crystal	symmetry	case	theory	remark	volume [Å³ per atom]	experimental value
Mo₂O₈PbSr	No. 82	uniaxial strain ε = -0.8% along [001]	DFT (PBEsol)	-	14.5	-
Li3CuCl6	R3	-	r2SCAN meta-GGA	-	18.8	-
ScNbMnFe	P42/mmc	+4.5% biaxial strain in the (001) plane	PET-OMat-S (machine-learned potential)	-	15.6	-
AgCrTe₂	No. 8	-	MACE-MPA-0 (machine-learned potential)	not the ground state	26.8	-
Al₃CuP₂Se₂	No. 115	-	ωB97X	-	21.3	-
VInF3	Pm-3m	-	DFT-LDA	-	13.4	-
Pt₃S₃SeTe₂	No. 156	P3m1 configuration, 33% heteroatomic pairs	rev-vdW-DF2	-	20.3	-
FMg₂N	No. 227	-	r2SCAN meta-GGA	-	10.9	FMg2N (I41/amd): volume = 11.00 Å³/atom (diffraction)